Computed values

Within PW91, C15 TaV2 (Fd-3m, No. 227) (+3% biaxial strain in the (001) plane) is found to have a D(E) averaged from about 0.2 eV below to about 0.2 eV above E_F of 1.240 states/eV per atom, a strain energy per atom of 17.69 meV atom⁻¹ and an average of the two in-plane principal stresses (tension taken as positive) of 6.429 GPa.
Within non-SCC DFTB (tight binding), BN (F-43m) (-1% biaxial strain in the (001) plane) is found to have an electron band mass of 0.52 m_0.
ZrCu (P4/nmm, No. 129) was studied in PBE, where its D(E) averaged from about 0.2 eV below to about 0.2 eV above E_F equals 0.587 states/eV per atom and its average v_F equals 4.955 10⁵ m/s.
Within r2SCAN, InPd (P-6m2, No. 187) (on the lattice of LiPd) is found to have a ρ(300 K) of 2.8 μΩ cm.
Within PET-OMAD-S (machine-learned potential), rock-salt LiCl (Fm-3m) (at 5 GPa) is found to have a bulk modulus K of 57 GPa. When LiCl (rock salt, Fm-3m) at ambient pressure is measured, the bulk modulus is 28.73 GPa (300 K, adiabatic, ultrasonic pulse).
CuPt-ordered GaAlAs2 (R3m) was studied in PET-OMAD-S+D3(BJ) (machine-learned potential), where its atomic volume equals 22.1 A^3/atom.
Within r2SCAN, Pt2Si (I4/mmm) (+1.5% biaxial strain in the (001) plane) is found to have a lowest zone-centre optic mode frequency (negative when imaginary) of 142.8 1/cm.
Within r2SCAN, InGaN2 (R-3m) is found to have an atomic volume of 11.0 A^3/atom.
Within HSE06, cuprite (Cu2O) (at 20 GPa) is found to have a theoretical lowest direct bandgap of 1.945 eV. Experimentally, Cu2O (Pn-3m) at ambient pressure has a band gap of 2.1 eV (direct).
hexagonal diamond Si (P63/mmc) (+2.4% uniaxial strain along [11-20]) was studied in PBEsol (remark: without LO-TO splitting), where its highest-frequency Γ mode without LO–TO splitting equals 498 1/cm. As measured, unstrained Si (4-layer polytype, P63/mmc) has a highest zone-centre phonon of 516 cm⁻¹ (powder, Raman at room temperature).
Cd3STe2 (I-4m2) was studied in PBEsol, where its electron band mass equals 0.06 m_0.
Ta2NbN3 (R32, No. 155) (+1.2% biaxial strain in the (0001) plane) was studied in r2SCAN, where its strain along the (0001) plane normal equals -0.400 %.